Simulation summary

In the lab, HfO2 (P21/c) shows a volume of 11.53 Å³/atom (diffraction). With DFT-r2SCAN, we obtain for anatase HfO2 (I41/amd) a volume of 14.0 Å³ per atom.

As measured, CsPbI3 (Pnma) has a volume of 47.46 Å³/atom (295 K, diffraction). Calculations on cesium lead iodide (P63/mmc) with r²SCAN+rVV10 yield a volume of 47.0 Å³ per atom.

With DFT-r2SCAN, we obtain for HfBeF6 (Fm-3m) a volume of 13.1 Å³ per atom.

With DFT-r2SCAN, we obtain for FeZrH4 (Cmc21) a volume of 7.2 Å³ per atom.